## Re3B (Cmcm)
vdW-DF-cx results
lattice constant a: 2.888 Å
b-axis lattice constant: 9.353 Å
cell parameter along the c axis: 7.281 Å
experiment: a = 2.89, b = 9.313, c = 7.258 Å (diffraction, on the paper's own axes)

## spinel LiTi2O4 (Fd-3m)
revPBE+D3 results
lattice constant a: 8.342 Å
experiment: a = 8.405 Å (spinel, powder X-ray diffraction)

## CaF2-type CoSi2
PBEsol results
lattice constant a: 5.315 Å
experiment: a = 5.367 Å (CaF2 type (C1), X-ray diffraction)

## A-type Ce2O3
PBEsol results
lattice constant a: 3.788 Å
cell parameter along the c axis: 5.945 Å
experiment: a = 3.89, c = 6.059 Å (hexagonal A-type)

## Mn3B4 (Immm)
r²SCAN results
lattice constant a: 2.944 Å
b-axis lattice constant: 3.009 Å
cell parameter along the c axis: 12.886 Å
experiment: a = 2.96, b = 3.032, c = 12.86 Å (diffraction, on the paper's own axes)

## GaBr3 (P21/c)
revPBE+D3 results
lattice constant a: 8.857 Å
b-axis lattice constant: 5.505 Å
cell parameter along the c axis: 10.948 Å
interaxial angle β: 107.72 deg

## Heusler Rh2MnSn (Fm-3m)
HSE06+D3 results
lattice constant a: 6.177 Å
experiment: a = 6.242 Å (diffraction)

## NaCl-type CsH
rev-vdW-DF2 results
lattice constant a: 6.310 Å
experiment: a = 6.38 Å (NaCl type (B1))

## SmCrO3 (Pnma)
SCAN results
lattice constant a: 5.504 Å
b-axis lattice constant: 7.633 Å
cell parameter along the c axis: 5.341 Å
experiment: a = 5.488, b = 7.626, c = 5.354 Å (powder, X-ray diffraction, on the paper's own axes)

## hexagonal La2O3 (P-3m1)
PBE results
lattice constant a: 3.940 Å
cell parameter along the c axis: 6.189 Å
experiment: a = 3.938, c = 6.136 Å (hexagonal, precipitate in Ti alloy)

## L21 Pd2HfAl
optB88-vdW results
lattice constant a: 6.417 Å
experiment: a = 6.373 Å (polycrystal, powder X-ray diffraction)

## DyNiSb (F-43m)
vdW-DF2 results
lattice constant a: 6.532 Å
experiment: a = 6.298 Å (MgAgAs type (half-Heusler))

## Fe2B2O5 (P-1)
PBE+D3 results
remark: D3 may have made this false
lattice constant a: 3.138 Å
b-axis lattice constant: 6.485 Å
cell parameter along the c axis: 8.917 Å
lattice angle α: 102.80 deg
interaxial angle β: 88.05 deg
γ: 94.66 deg
experiment: a = 3.231, b = 6.157, c = 9.355 Å (single crystal, single-crystal diffraction, on the paper's own axes)

## alpha-K2Hg3Sn2S8
PBE results
lattice constant a: 20.041 Å
b-axis lattice constant: 10.071 Å
cell parameter along the c axis: 8.912 Å
experiment: a = 19.563, b = 9.853, c = 8.467 Å (single crystal, single-crystal X-ray diffraction, on the paper's own axes)

## ScAg2 (I4/mmm)
MS2 results
lattice constant a: 3.511 Å
cell parameter along the c axis: 8.891 Å
experiment: a = 3.519, c = 8.992 Å (MoSi2 type)

## Cu2MnAl Heusler alloy (Fm-3m)
PBEsol results
lattice constant a: 5.842 Å
experiment: a = 5.947 Å (Heusler (Cu2MnAl type), polycrystal, melt-spun ribbon, X-ray diffraction)